Computed values

PET-MAD-S 1.6 (machine-learned potential) gives Ag2Au3Cu in P3m1, trigonal a lowest ω_opt(Γ) (< 0 if imaginary) of 26.68 cm-1.
HSE06 hybrid DFT predicts that C4Nb2TaW in R3m, rhombohedral has a ΔH_f of -0.5 eV per atom.
HSE06 hybrid DFT gives Pd5AuC2 in C2 a ΔH_f of 0.2 eV per atom.
In the lab, S (orthorhombic (rhombic), Fddd) shows a highest zone-centre phonon of 477 cm⁻¹ (100 K, Raman-active Ag internal mode, Raman scattering). optPBE-vdW predicts that S in I4/mmm (remark: without LO-TO splitting) has a highest Γ-point phonon frequency of 699 cm-1.
DFT (PBEsol) gives AlGaNi3Ta in P4mm, tetragonal an optical reflectivity at a wavelength of 589 nm of 39.57 %, a real part of the complex refractive index at 589 nm of 2.666, an extinction coefficient k at 589 nm of 2.051, a real part of the complex refractive index at 193 nm of 1.679 and an extinction coefficient k at 193 nm of 2.599.
Experiment gives Fe3Si (Fm-3m) a net moment of 1.2 μB/atom (roughly). r2SCAN+SOC predicts that Fe3Si in Fm-3m has a magnetic moment of 1.6 μB per atom.
r2SCAN+rVV10 predicts that S3V in P-1, triclinic (remark: doubtful: it includes the strain energy of another functional's geometry) has a ΔH_f of -0.9 eV per atom.
r2SCAN+SOC gives ordered HfSb0.5As0.25P0.25 in P-3m1, trigonal a ΔH_f of -1.0 eV per atom.
PBEsol+DMFT gives CuFO2 in C222_1, orthorhombic a largest paramagnetic-state d-shell local moment at long times of 0.111 μB, a maximum instantaneous local moment of a d shell of 0.917 μB and a quasiparticle mass enhancement 1/Z of 1.498.
MS1 gives MgMn2Rh3 in P4/mmm, tetragonal an optical reflectivity at a wavelength of 589 nm of 59.34 %, a real part of the complex refractive index at 589 nm of 2.296, an extinction coefficient k at 589 nm of 3.424, a real part of the complex refractive index at 193 nm of 0.931 and an extinction coefficient k at 193 nm of 1.889.
DFT (PBEsol) gives B4MoNbReV in Amm2, orthorhombic a DOS near E_F (about ±0.4 eV) of 0.432 states/eV per atom.
r2SCAN meta-GGA predicts that Rh2RuSn3U3 in P-6, hexagonal has an average volume per atom of 21 Å³ per atom.
vdW-DF-cx predicts that MoS2Se4Ta2 in P3m1, trigonal has a DOS near E_F (about ±0.2 eV) of 0.550 states/eV per atom.
r2SCAN meta-GGA gives AsInMn2Pd4 in R-3m, rhombohedral a DOS near E_F (about ±0.2 eV) of 0.362 states/eV per atom, a spin polarisation in the vicinity of the Fermi level of -17.07 % and a maximum local spin moment of 4.295 μB.
r2SCAN meta-GGA predicts that Be2S7Zn5 in R3m, rhombohedral has an average volume per atom of 18 Å³ per atom.
DFT (PBEsol) gives GaMo4Se4Te4 in F-43m, cubic (+1.5% biaxial strain parallel to (001)) (remark: doubtful: the smearing may have much effect on the result) a magnetic moment of 0.1 μB per atom.
DFT (PBEsol) predicts that Ga8RuU2 in P4/mmm, tetragonal (uniaxial strain ∥ [001]: +0.8%) (remark: not the ground state; doubtful) has a maximum local spin moment of 1.551 μB.
mBEEF gives C4H6I2N2Zn in Cmcm, orthorhombic (pressurized to 1 GPa) a calculated minimum vertical band gap of 4.253 eV.
PET-OMat-S (machine-learned potential) predicts that alpha-IrSn4 has a bulk modulus B_0 of 72 GPa.
r2SCAN meta-GGA gives AlGeMo in I4mm, tetragonal an average volume per atom of 15 Å³ per atom.
DFT (PBEsol) predicts that Mn4NiPd in Amm2, orthorhombic has a DOS near E_F (about ±0.2 eV) of 1.184 states/eV per atom.
r2SCAN+rVV10 gives ordered AgSr0.5Ca0.5MgSiN3 in C2, monoclinic a calculated minimum vertical band gap of 1.915 eV.
DFT-LDA predicts that Ge4PdPt3 in Pm, monoclinic (remark: doubtful: it includes the strain energy of another functional's geometry) has a ΔH_f of -0.5 eV per atom.
r2SCAN meta-GGA gives FeIr3Pd3Pt in Pmm2, orthorhombic (parallel spin configuration) a DOS near E_F (about ±0.4 eV) of 0.969 states/eV per atom, a spin polarisation in the vicinity of the Fermi level of 3.41 % and a maximum local spin moment of 3.485 μB.